First-principles data

## AlCl3 (C2/m)
r2SCANh results
calculated min. direct gap: 6.84 eV

## Mg10Si3O14(OH)4 (Pnn2)
MS2 results
atomic volume: 8.8 Å³ per atom
measured: volume = 8.94 Å³/atom (diffraction)

## chalcopyrite LiInTe2 (I-42d)
PBE0 results
calculated E_gap: 2.93 eV
measured: band gap = 1.46 eV (chalcopyrite)

## Ni2NbAl (Fm-3m)
HSEsol results
magnetization M: 0.00 μB/atom

## BiCdO2Cl (P2_1/m)
rVV10 results
E_form: -1.36 eV atom⁻¹

## Rb3Nb2AsSe11 (Cc)
r2SCAN0 results
E_form: -0.93 eV atom⁻¹

## witherite (BaCO3)
AM05 results
calculated min. direct gap: 4.49 eV

## kalininite (ZnCr2S4)
HSEsol results
remark: the highest of several
ω_LO(Γ): 414 cm-1

## HfAu2 (I4/mmm)
PET-OMat (a learned potential that was trained on PBE), at its own relaxed structure and not DFT's results
atomic volume: 18.7 Å³ per atom

## MgFe2O4 (Imma)
vdW-DF2 results
remark: without LO-TO splitting
ω_max(Γ): 584 cm-1

## demicheleite-(I) (BiSI)
r2SCAN+D4 results
atomic volume: 31.4 Å³ per atom
measured: volume = 29.62 Å³/atom (diffraction)

## eulytine (Bi4Si3O12)
DFT (LDA) results
polycrystalline shear modulus G: 57.0 GPa
isotropic modulus of elasticity E: 137 GPa
effective isotropic Poisson ratio: 0.199
elastic stiffness coefficient c11: 160 GPa
elastic stiffness coefficient c12: 33.8 GPa
elastic stiffness coefficient c13: 33.8 GPa

## Bi2Ge3O9 (P6_3/m)
DFT (LDA) results
polycrystalline shear modulus G: 34.1 GPa
isotropic modulus of elasticity E: 86.1 GPa
effective isotropic Poisson ratio: 0.264
elastic stiffness coefficient c11: 122 GPa
elastic stiffness coefficient c12: 30.0 GPa
elastic stiffness coefficient c13: 39.1 GPa

## CrCl2 (Pnnm)
r2SCAN+D3 results
remark: D3 may have made this false
spin magnetic moment of Cr: 3.39 Bohr magnetons
measured: ordered moment = 3.86 μB (distorted rutile, for Cr)

## L21 Ni2TiIn
DFT-r2SCAN results
atomic volume: 13.9 Å³ per atom

## corundum-type Mg4Ta2O9 (P-3c1), at the r2SCAN geometry
DFT-HSE06 results
calculated E_gap: 5.98 eV

## haydeeite (Cu3Mg(OH)6Cl2)
PBE+D3 results
unit-cell edge length a: 6.249 Å
length of lattice vector c: 5.700 Å
measured: a = 6.273, c = 5.747 Å (293 K, diffraction)

## Magnéli phase V4O7
LAK results
spin magnetic moment of V: 1.41 Bohr magnetons

## FeB-type ZrSi
MS2 results
unit-cell edge length a: 7.001 Å
length of lattice vector b: 3.778 Å
length of lattice vector c: 5.298 Å
measured: a = 6.993, b = 3.784, c = 5.3 Å (powder, Debye-Scherrer XRD, on the paper's own axes)

## scheelite-type PbWO4 (I41/a)
PBE0 results
ε(0): 31.1
measured: static permittivity = 21.4 (ceramic, microwave frequency)

## delafossite CuGaO2
PBE0 results
remark: the highest polar mode's
zone-centre transverse optical phonon frequency: 626 cm-1

## B2 TiFe
PET-OMATPES (a learned potential that was trained on r2SCAN), at its own relaxed structure and not DFT's results
E_form: -0.24 eV atom⁻¹
measured: formation enthalpy = -45 kJ/mol (298 K, solution calorimetry in liquid Al)

## 1T-ZrS2 (P-3m1)
BLYP results
remark: it relaxed far from the starting structure; without LO-TO splitting
ω_max(Γ): 313 cm-1
measured: highest zone-centre phonon = 334 cm⁻¹ (1T trigonal, 300 K, micro-Raman spectroscopy)

## beta-Ge3N4 (P63/m)
vdW-DF2 results
atomic volume: 13.4 Å³ per atom